Simulation summary

Calculations on VAu3 (No. 221) (parallel spin alignment) with LDA yield a density of states within about 0.4 eV of the Fermi level of 1.075 states/eV per atom, a spin polarisation near the Fermi level of 49.47 % and a largest spin moment on one atom of 2.450 μB.
With r2SCAN, we obtain for Re3Si (No. 225) a density of states within about 0.2 eV of the Fermi level of 0.685 states/eV per atom, a mean Fermi velocity of 4.268 10⁵ m/s, a shear modulus (Hill average) of 63.66 GPa, a Young's modulus (Hill average) of 179.7 GPa, an elastic constant C11 of 412.5 GPa and an elastic constant C12 of 299.5 GPa.
Calculations on Sr2Sc2O5 (P4/mmm) (-1.5% biaxial strain in the (100) plane) with HSE06 yield a lattice constant c of 7.734 Å, a density of 4.481 g/cm³, a mean distance to the nearest neighbour of 2.167 Å, a shortest distance from Sc to its first shell of neighbours of 1.937 Å, a longest distance from Sc to its first shell of neighbours of 2.081 Å and a strain normal to the (100) plane of 1.742 %.
With PBEsol, we obtain for SiGe3 (P3m1) (+1.5% biaxial strain in the (0001) plane) a calculated band gap of 0.00 eV.
Calculations on FeSnPb (No. 46) (ferromagnetic) with PBEsol yield a volume of 19.7 Å³ per atom.
With rev-vdW-DF2, we obtain for TiZr2S5Se (No. 8) (-1.5% biaxial strain parallel to (001)) an onset of strong absorption (10 per μm) of 1.147 eV, a reflectance at 589 nm of 43.43 %, a refractive index at 589 nm of 3.394, an extinction coefficient at 589 nm of 2.166, a refractive index at 193 nm of 1.642 and an extinction coefficient at 193 nm of 1.992.
With PBEsol+DMFT, we obtain for PdO2F5 (No. 1) (-1.2% [001] uniaxial strain) a largest lasting moment of a d shell in the paramagnet of 0.009 μB, a largest instantaneous moment of a d shell of 1.023 μB and a mass enhancement of the quasiparticles of 1.005.
With SevenNet-l3i5 (machine-learned potential), we obtain for MgIr2Sn2 (No. 164) a volume of 19.5 Å³ per atom.
Calculations on VSn2 (Fddd) with SCAN+rVV10 yield a density of states within about 0.4 eV of the Fermi level of 0.641 states/eV per atom.
With r2SCAN, we obtain for Ba2IrO4 (No. 139) (-0.8% biaxial strain parallel to (100)) a volume of 15.2 Å³ per atom.
Calculations on C6H2B2Cl2O4 (No. 2) with LDA yield a volume of 11.8 Å³ per atom. Experimentally, it has a volume of 13.04 Å³/atom (100 K, diffraction).
With HSE06+D3, we obtain for C6H16CoN10O8 (No. 2) (+3.6% equibiaxial strain in (001), other strain components zero) a magnetic moment of 0.07 μB per atom.
With mBJ, we obtain for GeSe2 (P41212) an electron effective mass of 0.68 electron masses.
With HSEsol, we obtain for La4RuNi3 (No. 25) (remark: doubtful: it relaxed to a cell whose proportions differ from the given one's by over 8%) a volume of 21.9 Å³ per atom.
Calculations on Cd6Rh2Pt (No. 164) with r2SCAN yield a calculated band gap of 0.00 eV.
With r2SCAN, we obtain for Pt4NiCuGa2 (P4/mmm) a density of states within about 0.2 eV of the Fermi level of 0.509 states/eV per atom.
With r2SCAN, we obtain for Pb2V3O8 (C2/m) a largest spin moment on one atom of 1.072 μB.
Calculations on Cu7Pb (No. 139) with r2SCAN yield an elastic constant C33 of 133.0 GPa, an elastic constant C44 of 49.56 GPa, a Poisson's ratio (Hill average) of 0.397, a longitudinal speed of sound in a polycrystal of 3.998 km/s, a transverse speed of sound in a polycrystal of 1.652 km/s and an elastic Debye temperature of 235.3 K.
Calculations on Mg2NiO4 (No. 65) (at the lattice parameters of Mg2PdO4) with RS-DDH yield a calculated band gap of 2.86 eV.
Calculations on Ta5RuGe2 (No. 115) (at the lattice parameters of V5RuGe2) with r2SCAN yield a calculated band gap of 0.00 eV.
Calculations on AsCl3 (arsenic trichloride) (No. 148) with MACE-MPA-0+D3(BJ) (machine-learned potential) yield a lowest optical phonon at the zone centre (negative if imaginary) of 31.57 cm⁻¹.
With HSE06+BSE, we obtain for SiHBr3 (P63) a binding energy of the lowest direct exciton of 2.277 eV, an energy of the lowest bright exciton of 4.273 eV and a refractive index at 589 nm with excitons of 1.770.
With r2SCAN, we obtain for LaRuMnSi2 (No. 5) a volume of 18.0 Å³ per atom.
With MACE-MPA-0 (machine-learned potential), we obtain for HfNi7 (No. 187) a shear modulus (Hill average) of 63.56 GPa, a Young's modulus (Hill average) of 170.7 GPa, an elastic constant C11 of 268.8 GPa, an elastic constant C12 of 152.7 GPa, an elastic constant C13 of 116.6 GPa and an elastic constant C33 of 317.2 GPa.